Computed values

When MnCo3Al2 (P4/mmm) is calculated with DFT (r2SCAN), the cell parameter a is 2.853 Å, the lattice parameter c is 8.482 Å, the mass per unit volume is 6.871 g/cm^3, the average nearest-neighbor distance is 2.457 Å and the average distance d_avg from Mn to the 8 nearest atoms is 2.465 Å.
We ran hybrid DFT (HSE06) on ZnGeAs2 (Pna21) and found that its cell parameter a is 6.899 Å, its b lattice parameter is 8.025 Å, its lattice parameter c is 6.589 Å, its mass per unit volume is 5.242 g/cm^3, its average nearest-neighbor distance is 2.437 Å and its average distance d_avg from Zn to the 4 nearest atoms is 2.473 Å. In the lab, ZnGeAs2 (chalcopyrite, I-42d) shows a density of 5.32 g/cm³.
When HfSn3SSe7 (P3m1) (+2.4% biaxial strain in the (0001) plane) is calculated with r2SCAN+D3(BJ), the cell parameter a is 3.877 Å, the lattice parameter c is 24.31 Å, the mass per unit volume is 5.875 g/cm^3, the average nearest-neighbor distance is 2.703 Å, the shortest Hf–neighbor distance in the first coordination shell is 2.695 Å and the largest Hf–ligand distance in the first coordination shell is 2.696 Å.
When CuAl2Se3I (Cm) (P = 2 GPa) is calculated with DFT (r2SCAN), the cell parameter a is 12.98 Å, the b lattice parameter is 3.857 Å, the lattice parameter c is 6.898 Å, the mass per unit volume is 4.692 g/cm^3, the average nearest-neighbor distance is 2.401 Å and the shortest Al–neighbor distance in the first coordination shell is 2.372 Å.
We ran DFT (r2SCAN) on Sc2HfN (Immm) (biaxially strained by -1.2% in the (001) plane) and found that its cell parameter a is 3.264 Å, its b lattice parameter is 4.326 Å, its lattice parameter c is 10.10 Å, its mass per unit volume is 6.579 g/cm^3, its average nearest-neighbor distance is 2.201 Å and its shortest N–neighbor distance in the first coordination shell is 2.163 Å.
When nine-layer rhombohedral BaRuO3 (-1.6% axial strain in the [0001] direction) is calculated with DFT (r2SCAN), the cell parameter a is 5.777 Å, the lattice parameter c is 21.21 Å, the mass per unit volume is 6.982 g/cm^3, the average nearest-neighbor distance is 2.166 Å, the shortest Ru–neighbor distance in the first coordination shell is 1.965 Å and the largest Ru–ligand distance in the first coordination shell is 2.000 Å. Experiment gives unstrained BaRuO3 (9R, R-3m) a = 5.75, c = 21.6 Å (ceramic).
When cristobalite-like GeSe2 (I-42d) is calculated with DFT (PBEsol), the cell parameter a is 5.787 Å, the lattice parameter c is 9.611 Å, the mass per unit volume is 4.758 g/cm^3 and the average nearest-neighbor distance is 2.377 Å. Experiment gives GeSe2 (I-42d) a = 5.731, c = 9.691 Å (powder X-ray diffraction). Experiment gives GeSe2 (orthorhombic) a density of 4.345 g/cm³.
When chalcopyrite CuAlSe2 is calculated with hybrid DFT (HSE06), the cell parameter a is 5.637 Å, the lattice parameter c is 11.05 Å, the mass per unit volume is 4.703 g/cm^3, the average nearest-neighbor distance is 2.413 Å, the shortest Se–neighbor distance in the first coordination shell is 2.402 Å and the largest Se–ligand distance in the first coordination shell is 2.447 Å. Measurements on CuAlSe2 (I-42d) find a = 5.617, c = 10.92 Å (chalcopyrite, 298 K) and a density of 4.7 g/cm³ (chalcopyrite).